Task: estimate the DFT (r2SCAN) result for chalcopyrite CdGeP2 in I-42d (-1% uniaxial strain along [001]).
Answer: elastic strain energy 0.412 meV/atom and σ (uniaxial, tension positive) -0.580 GPa

Q: What does HSE12 give for triclinic ZnGaAlSeTe3 in No. 1 (in the ZnInAlSeTe3 lattice)?
A: The theoretical minimum direct energy gap is 2.487 eV.

Task: estimate the HLE16 result for monoclinic In2H2O2SeS in No. 6.
Answer: average electron effective mass 0.35 m_0

Q: What does r2SCAN+D3(BJ)-ATM give for tetragonal CaMgScAg3 in No. 139?
A: The ΔEf is -0.24 eV per atom.

Task: estimate the LDA (VWN) result for Hf6Mo3TlIn2 in Cmmm.
Answer: average DOS within approximately ±0.4 eV of the Fermi level 0.593 states/eV per atom

Task: estimate the DFT (r2SCAN) result for orthorhombic Ta2NbWRu2 in No. 65 (ε_[001] = -1.5%, uniaxial).
Answer: length of lattice vector a 4.490 Å, b-axis lattice constant 13.61 Å, cell length c 3.139 Å, crystal density 14.56 g/cc, average nearest-neighbor distance ⟨dNN⟩ 2.735 Å and distance from ruthenium to the closest atom in its first coordination shell 2.734 Å

Q: What does hybrid DFT (HSE06) give for rhombohedral Mg2Cd3Te5 in No. 160 (ε_biax = -1% in the (10-10) plane)?
A: The theoretical band gap is 1.98 eV.
In the lab, Cd0.6Mg0.4Te (alloy, F-43m) shows a band gap of 2.35 eV (film, 5 K).

Q: What does DFT-PBEsol give for monoclinic Y4Te3S4 in No. 12 (+1.2% [100]/[010] shear strain)?
A: The theoretical minimum direct energy gap is 1.353 eV.